Relaxed structures from a DFT study of B on Al's site in AlN (P63mc)

They can include metastable forms and reference structures, such as a clean host or a free molecule. Learned potentials proposed many of the starting structures, and made any amorphous part.

A periodic cell (Al31BN32, charge +1, net moment 1 μB), relaxed in HSE06:
64
Lattice="7.7677 2.6908 -4.9791 -1.5535 8.0724 -4.9791 7.7677 2.6908 4.9791" pbc="T T T"
N 7.753 9.866 -8.052
N 4.667 9.868 -8.047
Al 6.211 8.956 -7.457
N 4.643 6.288 -5.559
N 6.222 8.947 -5.559
N 9.308 8.926 -5.559
N 3.133 8.974 -5.561
N 10.905 11.692 -5.559
N 7.706 6.053 -5.455
Al 4.643 4.52 -4.952
Al 3.096 7.181 -4.965
Al 6.174 7.172 -4.952
Al 4.679 9.88 -4.965
Al 7.77 9.862 -5
Al 10.869 9.869 -4.974
Al 9.307 7.118 -4.949
Al 12.47 12.598 -4.95
B 7.355 4.723 -4.788
N 7.7 4.523 -3.316
N 4.64 4.495 -3.066
N 10.868 4.497 -3.073
N 3.092 7.184 -3.062
N 6.194 7.187 -3.066
N 9.323 7.168 -3.068
N 12.449 7.173 -3.054
N 13.994 9.848 -3.054
N 7.768 9.856 -3.1
N 10.87 9.868 -3.075
N 1.52 4.462 -3.043
N 4.663 9.906 -3.043
Al 9.297 3.601 -2.566
Al 3.097 3.582 -2.483
Al 6.19 3.584 -2.513
Al 1.544 6.269 -2.476
Al 4.644 6.287 -2.466
Al 7.758 6.3 -2.513
Al 10.884 6.287 -2.478
Al 3.11 8.981 -2.476
Al 6.213 8.98 -2.483
Al 9.322 8.966 -2.492
Al 12.42 8.973 -2.482
Al 10.878 11.66 -2.492
N 1.796 0.756 -0.674
N 3.108 3.59 -0.581
N 6.228 3.594 -0.616
N 9.308 3.595 -0.648
N 4.657 6.28 -0.571
N 7.768 6.262 -0.616
N 10.898 6.282 -0.58
N 9.329 8.944 -0.582
N 6.212 8.966 -0.581
N 14.145 6.443 -0.476
Al 3.175 1.829 0.028
Al 4.671 4.49 0.011
Al 7.771 4.482 -0.007
Al 10.879 4.484 -0.021
Al 6.214 7.163 0.011
Al 9.318 7.152 0.014
Al 7.77 9.789 0.028
N 7.788 4.472 1.886
N 10.884 4.488 1.879
Al 9.339 3.577 2.422
Al 6.255 3.629 2.531
Al 7.752 6.222 2.531

A periodic cell (Al31BN32, charge +1, net moment 1 μB), relaxed in HSE06:
64
Lattice="7.7677 2.6908 -4.9791 -1.5535 8.0724 -4.9791 7.7677 2.6908 4.9791" pbc="T T T"
N 4.658 9.864 -8.054
N 7.761 9.871 -8.06
Al 6.215 8.965 -7.454
N 4.644 6.288 -5.563
N 6.221 8.922 -5.552
N 9.302 8.929 -5.556
N 3.054 8.975 -5.558
N 10.9 11.696 -5.556
B 7.765 4.486 -5.451
N 7.767 6.019 -5.541
Al 4.72 4.516 -4.976
Al 6.216 7.108 -4.976
Al 9.314 7.115 -4.972
Al -0.056 7.215 -4.976
Al 3.089 7.185 -4.961
Al 4.645 9.838 -4.968
Al 7.764 9.845 -4.96
Al 10.872 9.867 -4.979
Al 12.476 12.593 -4.972
N 1.547 4.482 -3.063
N 4.666 4.484 -3.082
N 10.867 4.487 -3.081
N 3.103 7.177 -3.056
N 6.217 7.171 -3.082
N 9.321 7.178 -3.075
N 12.434 7.173 -3.057
N 4.659 9.872 -3.063
N 7.761 9.875 -3.057
N 10.871 9.868 -3.079
N 13.986 9.862 -3.056
N 7.766 4.485 -2.772
Al 3.108 3.593 -2.487
Al 6.162 3.554 -2.454
Al 9.374 3.557 -2.454
Al 1.547 6.274 -2.481
Al 4.661 6.278 -2.477
Al 7.77 6.34 -2.454
Al 10.879 6.279 -2.475
Al 3.108 8.976 -2.481
Al 6.21 8.966 -2.487
Al 9.32 8.98 -2.484
Al 12.42 8.973 -2.483
Al 10.864 11.655 -2.484
N 1.325 1.028 -0.561
N 3.11 3.593 -0.587
N 6.21 3.568 -0.563
N 9.344 3.574 -0.562
N 4.666 6.275 -0.577
N 7.782 6.291 -0.563
N 10.918 6.296 -0.572
N 14.206 6.408 -0.562
N 6.21 8.963 -0.588
N 9.29 9.012 -0.579
Al 3.044 1.822 0.003
Al 4.657 4.484 0.017
Al 7.775 4.48 -0.024
Al 10.891 4.498 0.019
Al 6.213 7.178 0.017
Al 9.338 7.203 0.011
N 7.766 4.485 1.86
N 10.864 4.486 1.922
Al 6.233 3.598 2.454
Al 9.301 3.599 2.458
Al 7.768 6.256 2.454

A periodic cell (Al31BN32, charge +1, net moment 1 μB), relaxed in DD-RSH-CAM with forces of up to 0.15 eV/Å left:
64
Lattice="7.7677 2.6908 -4.9791 -1.5535 8.0724 -4.9791 7.7677 2.6908 4.9791" pbc="T T T"
N 7.754 9.865 -8.054
N 4.668 9.869 -8.047
Al 6.212 8.956 -7.457
N 4.642 6.289 -5.558
N 6.222 8.948 -5.559
N 9.308 8.925 -5.559
N 3.134 8.973 -5.562
N 10.905 11.693 -5.559
N 7.701 6.056 -5.454
Al 3.096 7.181 -4.964
Al 4.679 9.879 -4.966
Al 7.77 9.861 -5
Al 10.87 9.868 -4.974
Al 4.638 4.523 -4.95
Al 9.308 7.117 -4.948
Al 6.168 7.175 -4.95
Al 12.471 12.597 -4.948
B 7.347 4.728 -4.785
N 7.695 4.526 -3.314
N 4.637 4.496 -3.065
N 10.868 4.496 -3.075
N 3.091 7.184 -3.062
N 6.192 7.189 -3.065
N 9.322 7.167 -3.068
N 12.449 7.173 -3.054
N 13.994 9.849 -3.053
N 7.77 9.854 -3.1
N 10.871 9.868 -3.075
N 1.519 4.461 -3.043
N 4.663 9.907 -3.043
Al 9.298 3.6 -2.566
Al 3.096 3.581 -2.482
Al 6.186 3.585 -2.513
Al 1.545 6.268 -2.476
Al 4.643 6.288 -2.465
Al 7.756 6.303 -2.513
Al 10.884 6.286 -2.478
Al 3.111 8.981 -2.476
Al 6.213 8.981 -2.482
Al 9.324 8.964 -2.492
Al 12.42 8.973 -2.481
Al 10.88 11.659 -2.492
N 1.809 0.749 -0.681
N 3.109 3.588 -0.581
N 6.228 3.595 -0.616
N 9.309 3.594 -0.648
N 4.657 6.28 -0.571
N 7.768 6.262 -0.616
N 10.897 6.281 -0.58
N 9.331 8.943 -0.583
N 6.214 8.967 -0.581
N 14.14 6.447 -0.475
Al 3.181 1.829 0.028
Al 4.671 4.491 0.011
Al 7.77 4.482 -0.008
Al 10.88 4.485 -0.021
Al 6.214 7.162 0.011
Al 9.318 7.152 0.013
Al 7.773 9.783 0.028
N 7.79 4.471 1.885
N 10.886 4.488 1.879
Al 9.341 3.575 2.415
Al 6.256 3.631 2.529
Al 7.751 6.22 2.529

A periodic cell (Al31BN32, charge +1, net moment 1 μB), relaxed in DD-RSH-CAM with forces of up to 0.15 eV/Å left:
64
Lattice="7.7677 2.6908 -4.9791 -1.5535 8.0724 -4.9791 7.7677 2.6908 4.9791" pbc="T T T"
N 4.659 9.865 -8.054
N 7.761 9.871 -8.059
Al 6.215 8.964 -7.454
N 4.644 6.288 -5.563
N 6.221 8.923 -5.552
N 9.302 8.929 -5.556
N 3.055 8.975 -5.558
N 10.899 11.696 -5.556
B 7.765 4.486 -5.46
N 7.767 6.019 -5.545
Al 4.719 4.518 -4.975
Al 6.214 7.108 -4.975
Al 9.316 7.115 -4.972
Al -0.058 7.213 -4.975
Al 3.088 7.186 -4.961
Al 4.645 9.84 -4.967
Al 7.764 9.846 -4.96
Al 10.873 9.867 -4.977
Al 12.478 12.591 -4.972
N 1.548 4.483 -3.064
N 4.666 4.484 -3.082
N 10.867 4.487 -3.08
N 3.102 7.178 -3.057
N 6.217 7.17 -3.082
N 9.321 7.177 -3.074
N 12.433 7.174 -3.057
N 4.659 9.871 -3.064
N 7.761 9.873 -3.058
N 10.871 9.868 -3.078
N 13.986 9.862 -3.057
N 7.766 4.485 -2.763
Al 3.108 3.592 -2.487
Al 9.377 3.555 -2.45
Al 1.547 6.273 -2.481
Al 4.66 6.278 -2.477
Al 10.879 6.28 -2.475
Al 3.108 8.977 -2.481
Al 6.21 8.966 -2.487
Al 9.32 8.98 -2.483
Al 12.421 8.973 -2.482
Al 10.864 11.655 -2.483
Al 6.158 3.552 -2.45
Al 7.77 6.344 -2.45
N 1.326 1.028 -0.565
N 3.111 3.594 -0.588
N 6.212 3.57 -0.563
N 9.343 3.575 -0.562
N 4.666 6.275 -0.577
N 7.781 6.289 -0.563
N 10.918 6.295 -0.573
N 14.205 6.408 -0.566
N 6.21 8.962 -0.588
N 9.29 9.011 -0.579
Al 3.045 1.824 0.004
Al 4.659 4.484 0.017
Al 7.775 4.48 -0.017
Al 10.89 4.497 0.019
Al 6.213 7.177 0.017
Al 9.336 7.201 0.012
N 7.767 4.485 1.862
N 10.865 4.486 1.921
Al 6.233 3.597 2.449
Al 7.768 6.257 2.449
Al 9.301 3.599 2.453
